Computed values

At the r2SCAN+U level, triclinic PdMoO₄ in No. 2 shows a lattice thermal conductivity along a at 300 K by the Boltzmann equation in r2SCAN+U of 10.59 W/(m K), a lattice thermal conductivity along b at 300 K by the Boltzmann equation in r2SCAN+U of 12.46 W/(m K), a lattice thermal conductivity along c at 300 K by the Boltzmann equation in r2SCAN+U of 10.63 W/(m K), a lattice thermal conductivity in its best direction at 300 K by the Boltzmann equation in r2SCAN+U of 15.99 W/(m K), a free path beyond which half of the heat is carried at 300 K by the Boltzmann equation in r2SCAN+U of 65.1 nm and a mean lattice thermal conductivity with one isotope of each element at 300 K by the Boltzmann equation in r2SCAN+U of 12.31 W/(m K).
According to r2SCAN+U+rVV10, rhombohedral CaTi(BO₃)₂ in No. 148 has a lattice thermal conductivity along a at 300 K by the Boltzmann equation in r2SCAN+U of 11.41 W/(m K), a lattice thermal conductivity along b at 300 K by the Boltzmann equation in r2SCAN+U of 11.41 W/(m K), a lattice thermal conductivity along c at 300 K by the Boltzmann equation in r2SCAN+U of 6.91 W/(m K), a share of the heat-carrying phonons' scattering that is by four-phonon collisions at 300 K by the Boltzmann equation in r2SCAN+U of 4.7 %, a free path beyond which half of the heat is carried at 300 K by the Boltzmann equation in r2SCAN+U of 24.2 nm and a mean lattice thermal conductivity with one isotope of each element at 300 K by the Boltzmann equation in r2SCAN+U of 10.05 W/(m K).
At the r2SCAN+U level, tetragonal Bi₂NiO₆ in No. 136 (remark: without scattering by spins) shows a lattice thermal conductivity along a at 300 K by the Boltzmann equation in r2SCAN+U of 10.79 W/(m K), a lattice thermal conductivity along b at 300 K by the Boltzmann equation in r2SCAN+U of 10.79 W/(m K), a lattice thermal conductivity along c at 300 K by the Boltzmann equation in r2SCAN+U of 11.25 W/(m K), a lattice thermal conductivity in its best direction at 300 K by the Boltzmann equation in r2SCAN+U of 11.25 W/(m K) and a mean lattice thermal conductivity with one isotope of each element at 300 K by the Boltzmann equation in r2SCAN+U of 10.98 W/(m K).
When CuFeO2 (R-3m) is measured, the thermal conductivity is 6 W/(m K) (304 K). At the r2SCAN+U level, delafossite CuFeO2 in R-3m (remark: without scattering by spins) shows a lattice thermal conductivity along a at 300 K by the Boltzmann equation in r2SCAN+U of 17.81 W/(m K), a lattice thermal conductivity along b at 300 K by the Boltzmann equation in r2SCAN+U of 17.81 W/(m K), a lattice thermal conductivity along c at 300 K by the Boltzmann equation in r2SCAN+U of 34.85 W/(m K), a lattice thermal conductivity in its best direction at 300 K by the Boltzmann equation in r2SCAN+U of 34.85 W/(m K) and a mean lattice thermal conductivity with one isotope of each element at 300 K by the Boltzmann equation in r2SCAN+U of 23.88 W/(m K).
According to r2SCAN+U, triclinic Fe₁₄O₁₅ in No. 2 (remark: without scattering by spins) has a lattice thermal conductivity along a at 300 K by the Boltzmann equation in r2SCAN+U of 5.56 W/(m K), a lattice thermal conductivity along b at 300 K by the Boltzmann equation in r2SCAN+U of 5.86 W/(m K), a lattice thermal conductivity along c at 300 K by the Boltzmann equation in r2SCAN+U of 5.67 W/(m K), a lattice thermal conductivity in its best direction at 300 K by the Boltzmann equation in r2SCAN+U of 6.06 W/(m K) and a mean lattice thermal conductivity with one isotope of each element at 300 K by the Boltzmann equation in r2SCAN+U of 5.70 W/(m K).
At the r2SCAN+U level, triclinic V₄O₅(PO₄)₂ in No. 1 (remark: without scattering by spins) shows a lattice thermal conductivity along a at 300 K by the Boltzmann equation in r2SCAN+U of 6.42 W/(m K), a lattice thermal conductivity along b at 300 K by the Boltzmann equation in r2SCAN+U of 8.02 W/(m K), a lattice thermal conductivity along c at 300 K by the Boltzmann equation in r2SCAN+U of 7.15 W/(m K), a lattice thermal conductivity in its best direction at 300 K by the Boltzmann equation in r2SCAN+U of 8.66 W/(m K) and a mean lattice thermal conductivity with one isotope of each element at 300 K by the Boltzmann equation in r2SCAN+U of 7.20 W/(m K).
At the r2SCAN+U level, wolframite-type FeWO₄ (remark: without scattering by spins) shows a lattice thermal conductivity along a at 300 K by the Boltzmann equation in r2SCAN+U of 4.93 W/(m K), a lattice thermal conductivity along b at 300 K by the Boltzmann equation in r2SCAN+U of 3.58 W/(m K), a lattice thermal conductivity along c at 300 K by the Boltzmann equation in r2SCAN+U of 7.26 W/(m K), a lattice thermal conductivity in its best direction at 300 K by the Boltzmann equation in r2SCAN+U of 7.50 W/(m K) and a mean lattice thermal conductivity with one isotope of each element at 300 K by the Boltzmann equation in r2SCAN+U of 5.27 W/(m K).
According to r2SCAN+U, triclinic CrTi₂O₅ in No. 2 (remark: without scattering by spins) has a lattice thermal conductivity along a at 300 K by the Boltzmann equation in r2SCAN+U of 14.88 W/(m K), a lattice thermal conductivity along b at 300 K by the Boltzmann equation in r2SCAN+U of 13.78 W/(m K), a lattice thermal conductivity along c at 300 K by the Boltzmann equation in r2SCAN+U of 14.49 W/(m K), a lattice thermal conductivity in its best direction at 300 K by the Boltzmann equation in r2SCAN+U of 15.62 W/(m K) and a mean lattice thermal conductivity with one isotope of each element at 300 K by the Boltzmann equation in r2SCAN+U of 14.26 W/(m K).
According to r2SCAN+U, monoclinic Ni₂V₂O₇ in No. 14 (remark: without scattering by spins) has a lattice thermal conductivity along a at 300 K by the Boltzmann equation in r2SCAN+U of 7.70 W/(m K), a lattice thermal conductivity along b at 300 K by the Boltzmann equation in r2SCAN+U of 8.86 W/(m K), a lattice thermal conductivity along c at 300 K by the Boltzmann equation in r2SCAN+U of 8.46 W/(m K), a lattice thermal conductivity in its best direction at 300 K by the Boltzmann equation in r2SCAN+U of 8.88 W/(m K) and a mean lattice thermal conductivity with one isotope of each element at 300 K by the Boltzmann equation in r2SCAN+U of 8.44 W/(m K).
According to r2SCAN+U, Zn3MnFe8O16 in P-4m2 (remark: without scattering by spins) has a lattice thermal conductivity along a at 300 K by the Boltzmann equation in r2SCAN+U of 18.13 W/(m K), a lattice thermal conductivity along b at 300 K by the Boltzmann equation in r2SCAN+U of 18.13 W/(m K), a lattice thermal conductivity along c at 300 K by the Boltzmann equation in r2SCAN+U of 18.04 W/(m K), a lattice thermal conductivity in its best direction at 300 K by the Boltzmann equation in r2SCAN+U of 18.13 W/(m K) and a mean lattice thermal conductivity with one isotope of each element at 300 K by the Boltzmann equation in r2SCAN+U of 18.28 W/(m K).
At the r2SCAN+U level, BaNiTeO6 in P312 shows a lattice thermal conductivity along a at 300 K by the Boltzmann equation in r2SCAN+U of 10.90 W/(m K), a lattice thermal conductivity along b at 300 K by the Boltzmann equation in r2SCAN+U of 10.90 W/(m K), a lattice thermal conductivity along c at 300 K by the Boltzmann equation in r2SCAN+U of 5.27 W/(m K), a lattice thermal conductivity in its best direction at 300 K by the Boltzmann equation in r2SCAN+U of 10.90 W/(m K), a free path beyond which half of the heat is carried at 300 K by the Boltzmann equation in r2SCAN+U of 27.2 nm and a mean lattice thermal conductivity with one isotope of each element at 300 K by the Boltzmann equation in r2SCAN+U of 9.18 W/(m K).
According to r2SCAN+U, orthorhombic SrCuO₂ (remark: without scattering by spins) has a lattice thermal conductivity along a at 300 K by the Boltzmann equation in r2SCAN+U of 5.24 W/(m K), a lattice thermal conductivity along b at 300 K by the Boltzmann equation in r2SCAN+U of 6.38 W/(m K), a lattice thermal conductivity along c at 300 K by the Boltzmann equation in r2SCAN+U of 11.25 W/(m K), a lattice thermal conductivity in its best direction at 300 K by the Boltzmann equation in r2SCAN+U of 11.25 W/(m K) and a mean lattice thermal conductivity with one isotope of each element at 300 K by the Boltzmann equation in r2SCAN+U of 7.65 W/(m K).
At the r2SCAN+U level, triclinic CrVMoO₇ in No. 2 (remark: without scattering by spins) shows a lattice thermal conductivity along a at 300 K by the Boltzmann equation in r2SCAN+U of 2.88 W/(m K), a lattice thermal conductivity along b at 300 K by the Boltzmann equation in r2SCAN+U of 2.00 W/(m K), a lattice thermal conductivity along c at 300 K by the Boltzmann equation in r2SCAN+U of 2.24 W/(m K), a lattice thermal conductivity in its best direction at 300 K by the Boltzmann equation in r2SCAN+U of 2.94 W/(m K) and a mean lattice thermal conductivity with one isotope of each element at 300 K by the Boltzmann equation in r2SCAN+U of 2.38 W/(m K).
At the r2SCAN+U level, monoclinic ScV₂O₆ in No. 8 (remark: without scattering by spins) shows a lattice thermal conductivity along a at 300 K by the Boltzmann equation in r2SCAN+U of 2.29 W/(m K), a lattice thermal conductivity along b at 300 K by the Boltzmann equation in r2SCAN+U of 3.58 W/(m K), a lattice thermal conductivity along c at 300 K by the Boltzmann equation in r2SCAN+U of 3.02 W/(m K), a lattice thermal conductivity in its best direction at 300 K by the Boltzmann equation in r2SCAN+U of 3.58 W/(m K) and a mean lattice thermal conductivity with one isotope of each element at 300 K by the Boltzmann equation in r2SCAN+U of 2.86 W/(m K).
According to r2SCAN+U, HoCrTeO6 in P-31c (remark: without scattering by spins) has a lattice thermal conductivity along a at 300 K by the Boltzmann equation in r2SCAN+U of 12.78 W/(m K), a lattice thermal conductivity along b at 300 K by the Boltzmann equation in r2SCAN+U of 12.78 W/(m K), a lattice thermal conductivity along c at 300 K by the Boltzmann equation in r2SCAN+U of 10.71 W/(m K), a lattice thermal conductivity in its best direction at 300 K by the Boltzmann equation in r2SCAN+U of 12.78 W/(m K) and a mean lattice thermal conductivity with one isotope of each element at 300 K by the Boltzmann equation in r2SCAN+U of 12.19 W/(m K).
At the r2SCAN+U level, triclinic Fe₂B₂O₅ in No. 2 (remark: without scattering by spins) shows a lattice thermal conductivity along a at 300 K by the Boltzmann equation in r2SCAN+U of 3.97 W/(m K), a lattice thermal conductivity along b at 300 K by the Boltzmann equation in r2SCAN+U of 3.96 W/(m K), a lattice thermal conductivity along c at 300 K by the Boltzmann equation in r2SCAN+U of 3.48 W/(m K), a lattice thermal conductivity in its best direction at 300 K by the Boltzmann equation in r2SCAN+U of 4.56 W/(m K) and a mean lattice thermal conductivity with one isotope of each element at 300 K by the Boltzmann equation in r2SCAN+U of 3.82 W/(m K).
In the lab, NiO (Fm-3m) shows a thermal conductivity of 30 W/(m K) (300 K). According to r2SCAN+U, bunsenite (NiO) (remark: without scattering by spins) has a lattice thermal conductivity along a at 300 K by the Boltzmann equation in r2SCAN+U of 42.23 W/(m K), a lattice thermal conductivity along b at 300 K by the Boltzmann equation in r2SCAN+U of 42.23 W/(m K), a lattice thermal conductivity along c at 300 K by the Boltzmann equation in r2SCAN+U of 42.23 W/(m K), a lattice thermal conductivity in its best direction at 300 K by the Boltzmann equation in r2SCAN+U of 42.23 W/(m K) and a mean lattice thermal conductivity with one isotope of each element at 300 K by the Boltzmann equation in r2SCAN+U of 43.92 W/(m K).
At the r2SCAN+U level, tetragonal Cu₂ZnO₄ in No. 141 shows a lattice thermal conductivity along a at 300 K by the Boltzmann equation in r2SCAN+U of 32.90 W/(m K), a lattice thermal conductivity along b at 300 K by the Boltzmann equation in r2SCAN+U of 32.90 W/(m K), a lattice thermal conductivity along c at 300 K by the Boltzmann equation in r2SCAN+U of 7.15 W/(m K), a lattice thermal conductivity in its best direction at 300 K by the Boltzmann equation in r2SCAN+U of 32.90 W/(m K), a free path beyond which half of the heat is carried at 300 K by the Boltzmann equation in r2SCAN+U of 50.3 nm and a mean lattice thermal conductivity with one isotope of each element at 300 K by the Boltzmann equation in r2SCAN+U of 25.35 W/(m K).
At the r2SCAN+U level, monoclinic KMn₃O₆ in No. 15 (remark: without scattering by spins) shows a lattice thermal conductivity along a at 300 K by the Boltzmann equation in r2SCAN+U of 2.00 W/(m K), a lattice thermal conductivity along b at 300 K by the Boltzmann equation in r2SCAN+U of 15.12 W/(m K), a lattice thermal conductivity along c at 300 K by the Boltzmann equation in r2SCAN+U of 5.03 W/(m K), a lattice thermal conductivity in its best direction at 300 K by the Boltzmann equation in r2SCAN+U of 15.12 W/(m K) and a mean lattice thermal conductivity with one isotope of each element at 300 K by the Boltzmann equation in r2SCAN+U of 7.15 W/(m K).
According to r2SCAN+U, Li4CrSbO6 in C2 (remark: without scattering by spins) has a lattice thermal conductivity along a at 300 K by the Boltzmann equation in r2SCAN+U of 4.54 W/(m K), a lattice thermal conductivity along b at 300 K by the Boltzmann equation in r2SCAN+U of 4.34 W/(m K), a lattice thermal conductivity along c at 300 K by the Boltzmann equation in r2SCAN+U of 3.09 W/(m K), a lattice thermal conductivity in its best direction at 300 K by the Boltzmann equation in r2SCAN+U of 4.56 W/(m K) and a mean lattice thermal conductivity with one isotope of each element at 300 K by the Boltzmann equation in r2SCAN+U of 3.98 W/(m K).
At the r2SCAN+U level, monoclinic Dy₂NiMnO₆ in No. 14 (remark: without scattering by spins) shows a lattice thermal conductivity along a at 300 K by the Boltzmann equation in r2SCAN+U of 7.05 W/(m K), a lattice thermal conductivity along b at 300 K by the Boltzmann equation in r2SCAN+U of 7.14 W/(m K), a lattice thermal conductivity along c at 300 K by the Boltzmann equation in r2SCAN+U of 7.29 W/(m K), a lattice thermal conductivity in its best direction at 300 K by the Boltzmann equation in r2SCAN+U of 7.86 W/(m K) and a mean lattice thermal conductivity with one isotope of each element at 300 K by the Boltzmann equation in r2SCAN+U of 7.36 W/(m K).
At the r2SCAN+U level, orthorhombic Ni₃(AsO₄)₂ (remark: without scattering by spins) shows a lattice thermal conductivity along a at 300 K by the Boltzmann equation in r2SCAN+U of 14.88 W/(m K), a lattice thermal conductivity along b at 300 K by the Boltzmann equation in r2SCAN+U of 12.98 W/(m K), a lattice thermal conductivity along c at 300 K by the Boltzmann equation in r2SCAN+U of 16.62 W/(m K), a lattice thermal conductivity in its best direction at 300 K by the Boltzmann equation in r2SCAN+U of 16.62 W/(m K) and a mean lattice thermal conductivity with one isotope of each element at 300 K by the Boltzmann equation in r2SCAN+U of 14.97 W/(m K).
At the r2SCAN+U level, double perovskite Ca₂CoTeO₆ (remark: without scattering by spins) shows a lattice thermal conductivity along a at 300 K by the Boltzmann equation in r2SCAN+U of 4.95 W/(m K), a lattice thermal conductivity along b at 300 K by the Boltzmann equation in r2SCAN+U of 4.81 W/(m K), a lattice thermal conductivity along c at 300 K by the Boltzmann equation in r2SCAN+U of 5.13 W/(m K), a lattice thermal conductivity in its best direction at 300 K by the Boltzmann equation in r2SCAN+U of 5.64 W/(m K) and a mean lattice thermal conductivity with one isotope of each element at 300 K by the Boltzmann equation in r2SCAN+U of 5.13 W/(m K).
According to r2SCAN+U, triclinic SrCaCu(PO₄)₂ in No. 2 (remark: without scattering by spins) has a lattice thermal conductivity along a at 300 K by the Boltzmann equation in r2SCAN+U of 2.34 W/(m K), a lattice thermal conductivity along b at 300 K by the Boltzmann equation in r2SCAN+U of 2.38 W/(m K), a lattice thermal conductivity along c at 300 K by the Boltzmann equation in r2SCAN+U of 2.45 W/(m K), a lattice thermal conductivity in its best direction at 300 K by the Boltzmann equation in r2SCAN+U of 3.01 W/(m K) and a mean lattice thermal conductivity with one isotope of each element at 300 K by the Boltzmann equation in r2SCAN+U of 2.49 W/(m K).
According to r2SCAN+U, melilite-type K₂CoV₂O₇ (remark: without scattering by spins) has a lattice thermal conductivity along a at 300 K by the Boltzmann equation in r2SCAN+U of 1.20 W/(m K), a lattice thermal conductivity along b at 300 K by the Boltzmann equation in r2SCAN+U of 1.20 W/(m K), a lattice thermal conductivity along c at 300 K by the Boltzmann equation in r2SCAN+U of 0.60 W/(m K), a lattice thermal conductivity in its best direction at 300 K by the Boltzmann equation in r2SCAN+U of 1.20 W/(m K) and a mean lattice thermal conductivity with one isotope of each element at 300 K by the Boltzmann equation in r2SCAN+U of 1.00 W/(m K).
At the r2SCAN+U level, Mn3WO6 in R-3 (remark: without scattering by spins) shows a lattice thermal conductivity along a at 300 K by the Boltzmann equation in r2SCAN+U of 2.15 W/(m K), a lattice thermal conductivity along b at 300 K by the Boltzmann equation in r2SCAN+U of 2.15 W/(m K), a lattice thermal conductivity along c at 300 K by the Boltzmann equation in r2SCAN+U of 1.86 W/(m K), a lattice thermal conductivity in its best direction at 300 K by the Boltzmann equation in r2SCAN+U of 2.15 W/(m K) and a mean lattice thermal conductivity with one isotope of each element at 300 K by the Boltzmann equation in r2SCAN+U of 2.05 W/(m K).
According to r2SCAN+U, tetragonal Mg₃₀CdCoO₃₂ in No. 123 (remark: without scattering by spins) has a lattice thermal conductivity along a at 300 K by the Boltzmann equation in r2SCAN+U of 21.96 W/(m K), a lattice thermal conductivity along b at 300 K by the Boltzmann equation in r2SCAN+U of 21.96 W/(m K), a lattice thermal conductivity along c at 300 K by the Boltzmann equation in r2SCAN+U of 22.41 W/(m K), a lattice thermal conductivity in its best direction at 300 K by the Boltzmann equation in r2SCAN+U of 22.41 W/(m K) and a mean lattice thermal conductivity with one isotope of each element at 300 K by the Boltzmann equation in r2SCAN+U of 22.94 W/(m K).
According to r2SCAN+U, triclinic Li₅Ni₃Ti₂O₁₀ in No. 2 (remark: without scattering by spins) has a lattice thermal conductivity along a at 300 K by the Boltzmann equation in r2SCAN+U of 6.18 W/(m K), a lattice thermal conductivity along b at 300 K by the Boltzmann equation in r2SCAN+U of 5.36 W/(m K), a lattice thermal conductivity along c at 300 K by the Boltzmann equation in r2SCAN+U of 5.48 W/(m K), a lattice thermal conductivity in its best direction at 300 K by the Boltzmann equation in r2SCAN+U of 6.33 W/(m K) and a mean lattice thermal conductivity with one isotope of each element at 300 K by the Boltzmann equation in r2SCAN+U of 5.80 W/(m K).
According to r2SCAN+U, orthorhombic Ca₂AlCrO₅ in No. 46 (remark: without scattering by spins) has a lattice thermal conductivity along a at 300 K by the Boltzmann equation in r2SCAN+U of 4.49 W/(m K), a lattice thermal conductivity along b at 300 K by the Boltzmann equation in r2SCAN+U of 5.19 W/(m K), a lattice thermal conductivity along c at 300 K by the Boltzmann equation in r2SCAN+U of 5.26 W/(m K), a lattice thermal conductivity in its best direction at 300 K by the Boltzmann equation in r2SCAN+U of 5.26 W/(m K) and a mean lattice thermal conductivity with one isotope of each element at 300 K by the Boltzmann equation in r2SCAN+U of 5.00 W/(m K).
According to r2SCAN+U, BaCo3(P2O7)2 in P21/c (remark: without scattering by spins) has a lattice thermal conductivity along a at 300 K by the Boltzmann equation in r2SCAN+U of 2.58 W/(m K), a lattice thermal conductivity along b at 300 K by the Boltzmann equation in r2SCAN+U of 1.95 W/(m K), a lattice thermal conductivity along c at 300 K by the Boltzmann equation in r2SCAN+U of 2.43 W/(m K), a lattice thermal conductivity in its best direction at 300 K by the Boltzmann equation in r2SCAN+U of 2.62 W/(m K) and a mean lattice thermal conductivity with one isotope of each element at 300 K by the Boltzmann equation in r2SCAN+U of 2.28 W/(m K).
At the r2SCAN+U level, rhombohedral BiFe(BO₃)₂ in No. 148 (remark: without scattering by spins) shows a lattice thermal conductivity along a at 300 K by the Boltzmann equation in r2SCAN+U of 5.13 W/(m K), a lattice thermal conductivity along b at 300 K by the Boltzmann equation in r2SCAN+U of 5.13 W/(m K), a lattice thermal conductivity along c at 300 K by the Boltzmann equation in r2SCAN+U of 4.37 W/(m K), a lattice thermal conductivity in its best direction at 300 K by the Boltzmann equation in r2SCAN+U of 5.13 W/(m K) and a mean lattice thermal conductivity with one isotope of each element at 300 K by the Boltzmann equation in r2SCAN+U of 4.94 W/(m K).
At the r2SCAN+U level, rhombohedral ZnMnSn₂O₆ in No. 146 (remark: without scattering by spins) shows a lattice thermal conductivity along a at 300 K by the Boltzmann equation in r2SCAN+U of 6.71 W/(m K), a lattice thermal conductivity along b at 300 K by the Boltzmann equation in r2SCAN+U of 6.71 W/(m K), a lattice thermal conductivity along c at 300 K by the Boltzmann equation in r2SCAN+U of 4.98 W/(m K), a lattice thermal conductivity in its best direction at 300 K by the Boltzmann equation in r2SCAN+U of 6.71 W/(m K) and a mean lattice thermal conductivity with one isotope of each element at 300 K by the Boltzmann equation in r2SCAN+U of 6.19 W/(m K).